Calculated properties

I8BrCl3 (space group P1) (-0.75% biaxial strain in the (100) plane) was studied in HSE06+D3(BJ), where its volume equals 38.0 Å³/atom.
Within HSE06, CoPdZn2N (space group P4/mmm) is found to have a volume of 12.1 Å³/atom.
Within LDA+SOC, Na2P2Th (space group P-3m1) is found to have a volume of 23.3 Å³/atom.
Within r²SCAN+rVV10, C4SiTiV2 (space group Pmm2) is found to have a volume of 11.4 Å³/atom.
Within GAM, Ba2BrClO2Zn (space group I4mm) is found to have a volume of 23.0 Å³/atom.
Within HSE06+D3(BJ), MoS6W2 (space group Cm) (-1.2% (001) biaxial strain) is found to have a volume of 16.3 Å³/atom.
Within rVV10, 2H-tungsten diselenide (space group P63/mmc) is found to have a volume of 21.4 Å³/atom. As measured, WSe2 (P63/mmc) has a volume of 20.26 Å³/atom (diffraction).
LaSc3 (space group Cmmm) was studied in PBEsol, where its volume equals 25.6 Å³/atom.
Within PET-MAD-S 1.6 (machine-learned potential), sodium hexafluoroantimonate (space group R-3) is found to have a volume of 14.8 Å³/atom. Experimentally, NaSbF6 (Fm-3m) has a volume of 17.13 Å³/atom (diffraction).
Within PET-OMat-S+D3(BJ) (machine-learned potential), nitrosyl fluoride (space group P212121) is found to have a volume of 15.7 Å³/atom.
AlInN4Sc2 (space group P3m1) (pressure: 4 GPa) was studied in PBEsol (remark: doubtful: the cell's symmetry or starting geometry may have kept it from a lower structure), where its volume equals 13.1 Å³/atom.
half-Heusler MgPtSb (space group F-43m) was studied in HSE06, where its volume equals 20.6 Å³/atom.